At the r²SCAN+rVV10 level, IrCu3 (Pm-3m) shows a mean Fermi velocity of 3.852 10⁵ m/s.

According to r²SCAN+D3(BJ)-ATM, LuO₂Rb (P6₃/mmc) has a formation energy of -3.00 eV/atom.

According to DFT (r2SCAN), AlGa₅P₆ (P3m1) (remark: without LO-TO splitting) has a highest zone-center phonon frequency of 461 cm-1.

According to DFT-PBEsol, NbInSn (Cmcm) (on the lattice of ZrInSn) (remark: without LO-TO splitting) has a highest zone-center phonon frequency of 181 cm-1.

According to r²SCAN+D3(BJ), BClBrI (P21/m) has a volume of 32.8 Å³/atom.

According to PET-OMat-S (machine-learned potential), P₂ZnZr₆ (P6̄2m) has a bulk modulus of 122 GPa.

At the HSEsol level, FrLaS2 (P63/mmc) (on the lattice of FrLuS2) shows a calculated smallest direct gap of 2.898 eV.

At the DFT (r2SCAN) level, Sn2Si3C3 (Pm) (+1% biaxial strain in the (100) plane) (remark: without LO-TO splitting) shows a highest zone-center phonon frequency of 994 cm-1.

At the DFT (r2SCAN) level, CdGa₆W₃Zn₂ (Fmmm) (remark: without LO-TO splitting) shows a highest zone-center phonon frequency of 246 cm-1.

According to DFT (r2SCAN), BiKSeTe (R3m) has a mean electronic relative permittivity of 9.258 and a long-wavelength refractive index (mean over directions) of 3.043.

According to PET-OMat-S (machine-learned potential), Cd₄Mg₂Se₅Te (P3m1) has a formation energy of -0.78 eV/atom.

At the RS-DDH level, In₂LiSbTe₂ (I4̄m2) (+0.75% biaxial strain in the (110) plane) shows a calculated band gap of 1.05 eV.

At the r²SCAN+rVV10 level, GaGePS (P3m1) shows a volume of 22.0 Å³/atom.

At the hybrid DFT (HSE06) level, BaAl2Sn2 (I4/mmm) (remark: doubtful: it relaxed to a cell whose proportions differ from the given one's by over 8%; without LO-TO splitting) shows a highest zone-center phonon frequency of 271 cm-1.

When Cu (Fm-3m) is measured, the volume is 11.49 Å³/atom (180 K, diffraction). At the DFT-PBEsol level, 4H-copper (P6₃/mmc) shows a volume of 11.3 Å³/atom.

According to WC, Co₂VZn (P4/mmm) has a density of states within about 0.2 eV of the Fermi level of 1.227 states/eV per atom and a mean Fermi velocity of 1.649 10⁵ m/s.

According to DFT-PBEsol, N₂RuTiW₂ (Imm2) has a phonon-limited resistivity at 300 K of 64.5 μΩ cm.

At the optB88-vdW level, Pt₂S₂Te₄Zr (P3m1) (at 1 GPa) shows a volume of 24.5 Å³/atom.

According to SCAN+rVV10, MoRh (P2₁/m) (remark: doubtful: it includes the strain energy of another functional's geometry) has a formation energy of -0.21 eV/atom.

At the DFT-PBEsol level, ordered Cd₀.₂₅Zn₀.₇₅Se₀.₅S₀.₂₅Te₀.₂₅ (Cm) shows a transverse speed of sound in a polycrystal of 2.102 km/s and an elastic Debye temperature of 242.3 K.

Measurements on Ga2Te3 (α, F-43m) find a formation enthalpy of -239 kJ/mol, or -0.495 eV/atom. According to DFT (LDA), Ga2Te3 (C2/m) has a formation energy of -0.19 eV/atom.

According to hybrid DFT (HSE06), 211 MAX phase AlCTa₂ (-2% biaxial strain in the (11-20) plane) has a volume of 13.9 Å³/atom.

According to DFT (r2SCAN), monoclinic silver carbonate (+1.5% biaxial strain in the (010) plane, other dimensions held) (remark: without LO-TO splitting) has a highest zone-center phonon frequency of 1503 cm-1.

At the DFT (r2SCAN) level, CdGaSbTe (R3m) (remark: doubtful: the gap is so narrow that the bands may be inverted) shows a hole mass (harmonic mean over directions) of 0.058 m_e.

At the DFT (r2SCAN) level, B₃GaP₄ (Cm) shows a volume of 13.6 Å³/atom.

At the DFT-PBEsol level, MgHg4S5 (I-4m2) shows a bulk modulus of 59 GPa.

According to r²SCAN+rVV10, BiGeSe₃ (R3̄) (on the lattice of SiBiSe3) has a calculated band gap of 0.68 eV.

At the r²SCAN+rVV10 level, ordered Zn₀.₂Cd₀.₈S₀.₄Se₀.₆ (R3m) (-2% biaxial strain in the (0001) plane) shows an energy relative to the unstrained cell of 5.893 meV/atom and a mean in-plane stress, positive in tension of -1.857 GPa.

At the DFT-PBEsol level, NaAlBiH (P63mc) shows a hole mass (harmonic mean over directions) of 0.143 m_e, a shear modulus (Hill average) of 16.12 GPa, a Young's modulus (Hill average) of 39.93 GPa, an elastic constant C11 of 65.37 GPa and an elastic constant C12 of 22.31 GPa.

According to MACE-MPA-0 (machine-learned potential), Ir3Pt (R-3m) has a volume of 14.6 Å³/atom.

At the DFT (r2SCAN) level, LaTaO4 (Cmc21) (-1% uniaxial strain along [010]) shows a calculated band gap of 3.87 eV.

According to TASK, erbium aluminate (R3̄c) has a largest spin moment on one atom of 2.863 μB.